Simulation summary

Calculations on NiO [Fm-3m] with PET-OMat-S (machine-learned potential) (remark: not the ground state) yield a longitudinal speed of sound in a polycrystal of 6.720 km/s, a transverse speed of sound in a polycrystal of 3.698 km/s and an elastic Debye temperature of 580.8 K. In experiments on it, the longitudinal speed of sound is 6.58 km/s (298 K), the transverse speed of sound is 3.68 km/s (293 K) and the Debye temperature is 595 K (NaCl structure, calorimetric).

With SevenNet-0 (machine-learned potential), we obtain for LiAlPb<sub>2</sub>O<sub>6</sub> [Pmm2] a volume of 14 Å³/atom.

With PBE, we obtain for a sheet of InGaSSe (remark: doubtful) an electron affinity of 4.6 eV.

Calculations on CoAgSn<sub>2</sub> [Pmn2<sub>1</sub>] with PBEsol yield an energy of formation of 0.0 eV/atom.

With HSE06, we obtain for RbTiSSe [Pmm2] a net moment of 0.2 μB/atom.

Calculations on SrLi<sub>2</sub>Si<sub>2</sub> [I4/mmm] with PBE (remark: without LO-TO splitting) yield a top optical phonon of 424 cm-1.

With PBEsol, we obtain for cubic KNbO<sub>3</sub> (+2.25% biaxial strain parallel to (001), zero out-of-plane strain) (remark: without LO-TO splitting) a top optical phonon of 469 cm-1. In the lab, unstrained KNbO3 (cubic, Pm-3m) shows a highest zone-centre phonon of 815 cm⁻¹ (1180 K, LO3 mode, IR reflectance).

With PBE, we obtain for Pb3Ge3Si4 [Imm2] (on the lattice of Sn3Ge3Si4) a mean distance to the nearest neighbour of 2.492 Å and a mean distance from the Pb site to its 4 nearest neighbours of 2.740 Å.

Calculations on Cs2PdC2 [P-3m1] (at 0.5 GPa) with GW (G₀W₀@LDA) yield a calculated band gap of 2.4 eV.

Calculations on Re4S5SeTe2 [P3m1] (at 2 GPa) with LDA (remark: doubtful) yield a largest spin moment on one atom of 0.004 μB.

With rev-vdW-DF2, we obtain for BiMnO<sub>3</sub> [P4mm] a net moment of 0.0 μB/atom. Experimentally, BiMnO3 (perovskite) has a saturation moment per atom of 0.72 μB.

With r2SCANh, we obtain for cesium rubidium indium fluoride (Cs2RbInF6) [Fm-3m, No. 225] a calculated smallest direct gap of 7.643 eV.

Calculations on HfZr<sub>2</sub>SnS<sub>8</sub> [Cm] with r2SCAN+D3(BJ) yield a volume of 23 Å³/atom.

Calculations on tetragonal WSi2 [I4/mmm] (+2.4% uniaxial strain along [110]) with LAK yield a density of states within about 0.2 eV of the Fermi level of 0.067 states/eV per atom.

With PBEsol, we obtain for ZrNbCN [P4/mmm] a lowest optical phonon at the zone centre (negative if imaginary) of 203.9 cm⁻¹.

With HSE03, we obtain for GaAl<sub>2</sub>Sb<sub>3</sub> [P3m1] (+2.4% biaxial strain parallel to (10-10), zero out-of-plane strain) a calculated smallest direct gap of 0.803 eV.

With LDA, we obtain for Sr2N [R-3m] (on the lattice of Ba2N) a density of states within about 0.2 eV of the Fermi level of 0.332 states/eV per atom and a mean Fermi velocity of 4.858 10⁵ m/s.

With PBE, we obtain for SiO<sub>2</sub> [I4<sub>1</sub>/amd] a calculated smallest direct gap of 6.248 eV. Experimentally, SiO2 (P42/mnm) has an optical gap of 8.75 eV (single crystal, 290 K, optical absorption threshold).

With PW91, we obtain for M'-YTaO4 [P2/c] a calculated band gap of 4.1 eV. Experimentally, it has an optical gap of 5.1 eV (at an unstated temperature, from absorption and luminescence, on a powder).

With PBE, we obtain for ZrTiSi<sub>2</sub> [Pmn2<sub>1</sub>] (-1.2% equibiaxial strain in (001)) a lattice constant a of 3.684 Å, a lattice constant b of 6.689 Å, a lattice constant c of 5.215 Å, a density of 5.047 g/cm³, a mean distance to the nearest neighbour of 2.531 Å and a shortest distance from Si to its first shell of neighbours of 2.428 Å.

With vdW-DF-C09, we obtain for I<sub>2</sub>O<sub>5</sub> [P2<sub>1</sub>/c] (+1.5% equibiaxial strain in (010)) a mean electron mass of 0.80 m_e.

Calculations on Ga5P4As [Imm2] with GFN1-xTB (tight binding) yield a lowest optical phonon at the zone centre (negative if imaginary) of 63.69 cm⁻¹.

With PBE, we obtain for Ta<sub>2</sub>GaC MAX phase [P6<sub>3</sub>/mmc] an energy of formation of -0.6 eV/atom.

Calculations on inverse Heusler Mn2CoSi [F-43m] with PBEsol yield a net moment of 0.7 μB/atom.